{"compound": "WPt3", "space_group": "Pm-3m", "method": "EAM (force field)", "remark": "without LO-TO splitting", "maximum zone-center phonon frequency (no LO-TO splitting) [cm⁻¹]": 154}
{"compound": "Ar (argon)", "space_group": "#223", "system": "pressurized to 1.5 GPa", "method": "DFT (LDA)", "remark": "without LO-TO splitting", "maximum zone-center phonon frequency (no LO-TO splitting) [cm⁻¹]": 208}
{"compound": "Sb3Te2", "space_group": "#166", "method": "PET-OMAD-S (machine-learned potential)", "remark": "doubtful: it relaxed to a cell whose proportions differ from the given one's by over 8%; without LO-TO splitting", "maximum zone-center phonon frequency (no LO-TO splitting) [cm⁻¹]": 147}
{"compound": "ZrFe4Pd", "space_group": "#216", "method": "DFT-r2SCAN", "remark": "without LO-TO splitting", "maximum zone-center phonon frequency (no LO-TO splitting) [cm⁻¹]": 358}
{"compound": "VSCl", "space_group": "#12", "method": "rVV10", "remark": "without LO-TO splitting", "maximum zone-center phonon frequency (no LO-TO splitting) [cm⁻¹]": 447}
{"compound": "HgZn2CdSSe3", "space_group": "#8", "system": "(001) plane strained biaxially by +1.5%", "method": "DFT-PBEsol", "remark": "without LO-TO splitting", "maximum zone-center phonon frequency (no LO-TO splitting) [cm⁻¹]": 264}
{"compound": "NbCoSi", "space_group": "#216", "system": "uniaxial strain ε = +1.5% along [111]", "method": "DFT-r2SCAN", "remark": "without LO-TO splitting", "maximum zone-center phonon frequency (no LO-TO splitting) [cm⁻¹]": 335}
{"compound": "Sc2SbBi", "space_group": "P63/mmc", "system": "+0.5% biaxial strain in the (0001) plane", "method": "DFT-HSE06", "remark": "without LO-TO splitting", "maximum zone-center phonon frequency (no LO-TO splitting) [cm⁻¹]": 259}
{"compound": "ScIr2In", "space_group": "#225", "method": "DFT (LDA)", "remark": "without LO-TO splitting", "maximum zone-center phonon frequency (no LO-TO splitting) [cm⁻¹]": 258}
{"compound": "CuSc2O", "space_group": "#160", "system": "(0001) plane strained biaxially by +3%, remaining dimensions unchanged", "method": "DFT-HSE06", "remark": "without LO-TO splitting", "maximum zone-center phonon frequency (no LO-TO splitting) [cm⁻¹]": 306}
{"compound": "RuPd2NiGe2", "space_group": "#115", "system": "uniaxial strain ε = +0.5% along [001]", "method": "DFT-r2SCAN", "remark": "without LO-TO splitting", "maximum zone-center phonon frequency (no LO-TO splitting) [cm⁻¹]": 280}
{"compound": "Lu3AuO6", "space_group": "#2", "method": "SevenNet-l3i5 (machine-learned potential)", "remark": "without LO-TO splitting", "maximum zone-center phonon frequency (no LO-TO splitting) [cm⁻¹]": 616}
{"compound": "Ti2Ge", "space_group": "#140", "system": "constrained to the Hf2Ge lattice", "method": "DFT-PBEsol", "remark": "without LO-TO splitting", "maximum zone-center phonon frequency (no LO-TO splitting) [cm⁻¹]": 256}
{"compound": "Sc2HfIr2", "space_group": "#164", "method": "HSE12s", "remark": "without LO-TO splitting", "maximum zone-center phonon frequency (no LO-TO splitting) [cm⁻¹]": 267}
{"compound": "Sc2Co2MnRuGe4", "space_group": "#21", "method": "DFT-PBEsol", "remark": "not the ground state; without LO-TO splitting", "maximum zone-center phonon frequency (no LO-TO splitting) [cm⁻¹]": 340}
{"compound": "Ba2ZrTiS6", "space_group": "#225", "method": "BLYP", "remark": "without LO-TO splitting", "maximum zone-center phonon frequency (no LO-TO splitting) [cm⁻¹]": 412}
{"compound": "Ni5AuSn6", "space_group": "#148", "system": "pressurized to 8 GPa", "method": "PET-OMat-S (machine-learned potential)", "remark": "without LO-TO splitting", "maximum zone-center phonon frequency (no LO-TO splitting) [cm⁻¹]": 280}
{"compound": "In3GaSbAs3", "space_group": "Amm2", "system": "+3.6% biaxial strain in the (100) plane, other dimensions held", "method": "DFT-r2SCAN", "remark": "without LO-TO splitting", "maximum zone-center phonon frequency (no LO-TO splitting) [cm⁻¹]": 204}
{"compound": "In3GaPSb3", "space_group": "#6", "method": "DFT-r2SCAN", "remark": "without LO-TO splitting", "maximum zone-center phonon frequency (no LO-TO splitting) [cm⁻¹]": 284}
{"compound": "CaCd2Zn2S5", "space_group": "R3m", "method": "DFT-PBEsol", "remark": "without LO-TO splitting", "maximum zone-center phonon frequency (no LO-TO splitting) [cm⁻¹]": 360}
{"compound": "alpha-Ga2O3", "space_group": "R-3c", "system": "+4.5% uniaxial strain along [1-100]", "method": "DFT-PBEsol", "remark": "without LO-TO splitting", "maximum zone-center phonon frequency (no LO-TO splitting) [cm⁻¹]": 671, "experimental value": "Ga2O3 (corundum, R-3c): highest zone-centre phonon = 686.7 cm⁻¹ (film, Raman scattering)"}
{"compound": "CrIr", "space_group": "Pmma", "method": "PET-OMAD-S (machine-learned potential)", "remark": "without LO-TO splitting", "maximum zone-center phonon frequency (no LO-TO splitting) [cm⁻¹]": 290}
{"compound": "MgO2", "space_group": "Pa-3", "system": "-3% uniaxial strain along [001]", "method": "DFT-PBEsol", "remark": "without LO-TO splitting", "maximum zone-center phonon frequency (no LO-TO splitting) [cm⁻¹]": 911}
{"compound": "K3NaMoWO8", "space_group": "#156", "system": "+1% strain along the [11-20] axis, no transverse cell relaxation", "method": "DFT-HSE06", "remark": "doubtful: the cells may differ in a second way, such as a distortion that only some of them made, so their differences needn't come from the stated change; without LO-TO splitting", "maximum zone-center phonon frequency (no LO-TO splitting) [cm⁻¹]": 976}